Calculated properties

Compound, Space group, System, Functional, Remark, Result, lab value
LiRuSb2O6, "R3, rhombohedral", -, DFT (PBEsol), -, D_calc 6.165 g/cc; mean NN distance 2.033 Å; cell length a 5.365 Å; mean bond length between the Sb site and its 6 nearest neighbours 2.182 Å, -
CdSiF6, R-3, +2% biaxial strain in the (10-10) plane, HSE06 hybrid DFT, without LO-TO splitting, highest-frequency Γ mode without LO–TO splitting 707 1/cm, -
beta-hafnium nitride bromide, -, -, rVV10, -, mean atomic volume 18.8 Å^3/atom, HfNBr (Pmmn): volume = 21.12 Å³/atom (diffraction)
Ti2Ni2GeSi, R3m, -, HSE06 hybrid DFT, -, D_calc 6.049 g/cc; mean NN distance 2.393 Å; cell length a 3.935 Å; lattice parameter c 38.55 Å; mean bond length between the Ni site and its 8 nearest neighbours 2.410 Å, -
NiAs-type AlAs, P63/mmc, "+2% uniaxial strain along [0001], other dimensions held", r2SCAN meta-GGA, -, mean NN distance 2.642 Å; shortest center-to-vertex distance in the Al coordination polyhedron 2.642 Å; longest Al bond length in the first coordination shell 2.642 Å, -
CaMg3H4As4, "P2, monoclinic", -, r2SCANh, -, computed bandgap 1.94 eV, -
LaPd2Al, R-3m, -, MS2, -, heat of formation -0.85 eV per atom, -
LaCaSi4, "I-4m2, tetragonal", -, PET-OMat-S (machine-learned potential), -, mean atomic volume 21.4 Å^3/atom, -